Calculated properties

Task: estimate the r²SCAN result for Li2ZnGe (F-43m).
Answer: a-axis length 6.100 Å
Measurements on Li2ZnGe (F-43m) find a = 6.114 Å (cubic, single crystal, 173 K, single-crystal X-ray diffraction).

Task: estimate the r2SCANh result for chalcopyrite CdSiAs₂ (No. 122).
Answer: a-axis length 5.905 Å and length of lattice vector c 10.912 Å
Experiment gives CdSiAs2 (I-42d) a = 5.884, c = 10.882 Å (chalcopyrite, 298 K).

Q: What does rev-vdW-DF2 give for bismuthinite (Bi₂S₃) (No. 62)?
A: The a-axis length is 11.301 Å, the b is 4.006 Å and the length of lattice vector c is 11.071 Å.
In experiments on it, a = 11.345, b = 3.994, c = 11.193 Å (diffraction, on the paper's own axes).

Q: What does r2SCAN+D3 give for La₂Zr₂O₇ pyrochlore?
A: The a-axis length is 10.786 Å.
As measured, it has a = 10.793 Å (298 K).

Q: What does r2SCAN0 give for Na₂B₈O₁₃ (No. 14)?
A: The a-axis length is 8.349 Å, the b is 17.709 Å, the length of lattice vector c is 6.473 Å and the β angle is 97.57 degrees.

Q: What does vdW-DF-cx give for WOCl₄ (No. 79)?
A: The a-axis length is 8.620 Å and the length of lattice vector c is 3.890 Å.
In the lab, it shows a = 8.48, c = 3.99 Å.

Q: What does vdW-DF2 give for tetragonal Na₃PS₄?
A: The a-axis length is 7.064 Å and the length of lattice vector c is 7.220 Å.
As measured, it has a = 6.952, c = 7.076 Å (tetragonal, diffraction).

Q: What does optB88-vdW give for α-PdSn₂?
A: The a-axis length is 6.594 Å and the length of lattice vector c is 24.901 Å.
In the lab, it shows a = 6.491, c = 24.353 Å (diffraction).

Task: estimate the SCAN result for α-SnO.
Answer: a-axis length 3.803 Å and length of lattice vector c 4.883 Å
Experiment gives it a = 3.79, c = 4.83 Å (romarchite).

Task: estimate the vdW-DF3-opt2 result for C54 TiSi2 (Fddd).
Answer: a-axis length 4.796 Å, b 8.240 Å and length of lattice vector c 8.537 Å
In the lab, TiSi2 (Fddd) shows a = 4.8, b = 8.27, c = 8.55 Å (quoted from Rosenkranz and Frommeyer, on the paper's own axes).

Q: What does HSE06+D3 give for MgCu2-type ScAl₂?
A: The a-axis length is 7.443 Å.
Experimentally, it has a = 7.58 Å (Cu2Mg type).

Q: What does HSE06+D3 give for LaTe₃ (No. 63)?
A: The a-axis length is 4.345 Å, the b is 25.471 Å and the length of lattice vector c is 4.334 Å.
Experimentally, LaTe3 (Cmcm) has a = 4.404, c = 4.421 Å (single crystal, synchrotron X-ray diffraction, on the paper's own axes).

Task: estimate the r2SCAN+D3 result for ErPt2 (Fd-3m).
Answer: a-axis length 7.564 Å
Measurements on it find a = 7.575 Å (diffraction).

Task: estimate the HSE06 result for ZrCl₄ (No. 13).
Answer: a-axis length 6.971 Å, b 8.278 Å, length of lattice vector c 6.314 Å and β angle 105.45 degrees
Experimentally, it has a = 6.361, b = 7.407, c = 6.256 Å (X-ray diffraction, on the paper's own axes).

Task: estimate the r2SCAN0 result for CePt2 (Fd-3m).
Answer: a-axis length 7.747 Å
Experiment gives CePt2 (Fd-3m) a = 7.723 Å (C15 Cu2Mg type).

Task: estimate the revPBE result for cubic Laves phase HfZn₂.
Answer: a-axis length 7.404 Å
Experimentally, it has a = 7.32 Å (experimental value quoted from Drašner and Blažina).

Task: estimate the MS2 result for CsDyCdSe3 (Cmcm).
Answer: a-axis length 4.246 Å, b 16.136 Å and length of lattice vector c 11.044 Å
Measurements on it find a = 4.242, b = 15.827, c = 11.083 Å (153 K, diffraction, on the paper's own axes).

Q: What does r2SCAN-L give for zinc-blende ZnTe?
A: The a-axis length is 6.128 Å.
Measurements on it find a = 6.101 Å (powder, X-ray diffraction).

Q: What does PBE+D3 give for scheelite-type CaMoO₄?
A: The a-axis length is 5.235 Å and the length of lattice vector c is 11.433 Å.
In experiments on it, a = 5.23, c = 11.44 Å.

Task: estimate the PBE0 result for SiB₆ (No. 221).
Answer: a-axis length 4.113 Å
Measurements on SiB6 (Pm-3m) find a = 4.13 Å (diffraction).

Task: estimate the vdW-DF3-opt2 result for hcp Co (P63/mmc).
Answer: a-axis length 2.473 Å and length of lattice vector c 3.995 Å
Experimentally, Co (P63/mmc) has a = 2.51 Å (hexagonal).

Task: estimate the RPBE result for fluorite-type LuH₂.
Answer: a-axis length 5.065 Å
In experiments on it, a = 5.033 Å (fluorite type).

Q: What does GGA-PBE give for MnP-type CrAs?
A: The a-axis length is 5.542 Å, the b is 3.638 Å and the length of lattice vector c is 6.145 Å.
As measured, it has a = 5.652, b = 3.469, c = 6.208 Å (powder X-ray diffraction, on the paper's own axes).

Q: What does rev-vdW-DF2 give for C15 LaRu₂ (No. 227)?
A: The a-axis length is 7.662 Å.
Experiment gives LaRu2 (Fd-3m) a = 7.702 Å (cubic Laves phase, MgCu2 type).